Computed values

Calculations on ZrAuZn4 (P6/mmm) with rMS-RPBEl yield a mean atomic volume of 16 Å³/atom.

With DFT-PBEsol, we obtain for tetragonal Al4NAs2Sb (I-42m) (at p = 0.5 GPa) (remark: doubtful) a one-third of the trace of the high-frequency dielectric tensor of 11.37 and a mean long-wavelength refractive index of 3.372.

Calculations on Ba2Ga4TeSe7 (Pm) with DFT-r2SCAN yield a computed energy gap of 1.9 eV.

With DFT-r2SCAN, we obtain for orthorhombic scandium gallium phosphide Sc2GaP (Cmcm) a computed energy gap of 0.0 eV.

Calculations on La2PTe (P4/mmm) with MS0 yield a DOS within ~0.2 eV of EF of 0.367 states/eV per atom and a mean Fermi velocity ⟨vF⟩ of 7.095 10⁵ m/s.

With r2SCAN+SOC, we obtain for cubic sodium barium strontium arsenide Na4BaSr3As4 (P-43m) a ΔE_mix vs. F-43m NaSrAs and F-43m NaBaAs of 4.684 meV per atom.

Calculations on orthorhombic ordered HfSi0.5Ge0.5 (Pmn21) with SCAN+rVV10 yield a DOS within ~0.4 eV of EF of 0.240 states/eV per atom and a ΔE_mix vs. Pnma HfGe and Pnma HfSi of 11.28 meV per atom.

Calculations on orthorhombic radium barium oxide Ra3BaO4 (Cmmm) with DFT-r2SCAN yield a computed energy gap of 2.2 eV.

With r2SCAN+SOC, we obtain for rhombohedral tantalum tungsten boride TaW2B6 (R-3m) (under uniaxial strain of -1% in the [11-20] direction) a mean atomic volume of 9 Å³/atom.

Calculations on orthorhombic Nb3MoRu2 intermetallic (Cmmm) with DFT (LDA) yield a mean atomic volume of 16 Å³/atom.

With M06-SX, we obtain for Si7C (P-4m2) (+0.5% biaxial strain in the (001) plane) (remark: doubtful) a computed lowest direct band-gap energy E_dir of 0.239 eV.

Calculations on Mg2VO4 (C2/m) with MACE-MPA-0 (machine-learned potential) yield a mean atomic volume of 12 Å³/atom.

With DFT (LDA), we obtain for HfTiZnCu (P4mm) a DOS within ~0.2 eV of EF of 0.419 states/eV per atom and a mean Fermi velocity ⟨vF⟩ of 4.461 10⁵ m/s.

Calculations on Mg2Zn3O5 (Cm) with DFT (LDA) yield a CBM effective mass of 0.23 m0.

Calculations on AgCaScF6 (P3) with MVS (remark: doubtful) yield a harmonic mean of the directional hole effective masses of 8.371 m0.

Calculations on stannite Cu2CdSiTe4 (I-42m) (+3% isotropic strain within the (110) plane) with DFT-PBEsol (remark: without LO-TO splitting) yield a highest phonon wavenumber at q = 0 (without LO–TO splitting) of 332 1/cm.

With DFT-r2SCAN, we obtain for A15 V3Sn (Pm-3n) (under uniaxial strain of -1% in the [110] direction) a theoretical density of 7.511 g/cm3, a mean nearest-neighbour distance of 2.538 Å, a shortest Sn–neighbor distance in the first coordination shell of 2.755 Å, a maximum first-shell bond length around tin of 2.760 Å and an average Poisson strain of 0.447 %.

With DFT-r2SCAN, we obtain for cubic Hf4GeC3 (Pm-3m) an isotropic aggregate VP of 5.756 km s⁻¹, a vt (polycrystal) of 3.493 km s⁻¹ and an elastic Debye temperature θD of 473.4 K.

With DFT-r2SCAN, we obtain for ScGaAl2N4 (Cmmm) (at 16 GPa) a computed lowest direct band-gap energy E_dir of 2.756 eV.

With evGW0@r2SCAN, we obtain for cubic Rb2BiIO6 (Fm-3m) (at the lattice parameters of K2BiIO6) a computed energy gap of 2.9 eV.

Calculations on rhombohedral hafnium zirconium tin sulfide HfZrSnS6 (R3) with DFT-r2SCAN yield a computed energy gap of 0.8 eV.

With PET-MAD-S 1.6 (machine-learned potential), we obtain for rhombohedral ordered In0.8Ga0.2Sb (R3m) a formation enthalpy of -0.2 eV per atom.

With DFT-PBEsol, we obtain for triclinic Ba4Sn2SeS7 (P1) (remark: doubtful) a harmonic mean of the directional hole effective masses of 0.555 m0.

Calculations on rhombohedral sodium gallium oxide NaGaO2 (R-3m) (+1% isotropic strain within the (0001) plane) with DFT-PBEsol yield a computed energy gap of 3.1 eV.

With DFT-PBEsol, we obtain for GeN3Cl (P21/m) a bulk modulus of 8 GPa.

With PET-MAD-S 1.6 (machine-learned potential), we obtain for monoclinic In2BAlSb4 (Pm) a mean atomic volume of 29 Å³/atom.

With DFT-PBEsol, we obtain for trigonal W4V2CN (P-3m1) (at the lattice parameters of Ti4V2CN) a DOS within ~0.2 eV of EF of 0.850 states/eV per atom.

Calculations on LiNbO3-type ZnSnO3 (R3c) (+1.5% uniaxial strain along [0001]) with DFT-PBEsol yield a lowest q = 0 optical phonon frequency ν_opt (minus sign if imaginary) of 105.5 1/cm.

With BEEF-vdW, we obtain for tetragonal Sc4AuGa3 intermetallic (P4/mmm) a DOS within ~0.2 eV of EF of 0.732 states/eV per atom.

Calculations on Zn4SSeTe2 (Cm) with DFT-HSE06 yield a lowest q = 0 optical phonon frequency ν_opt (minus sign if imaginary) of 51.24 1/cm.

Calculations on fluorite-type AuIn2 with AM05 yield a mean atomic volume of 24 Å³/atom. Experimentally, it has a volume of 22.91 Å³/atom (diffraction).

Calculations on rhombohedral ordered Mg0.2Cd0.8S (R3m) (-3.6% equibiaxial strain in (11-20), other strain components zero) with DFT-PBEsol (remark: without LO-TO splitting) yield a highest phonon wavenumber at q = 0 (without LO–TO splitting) of 398 1/cm.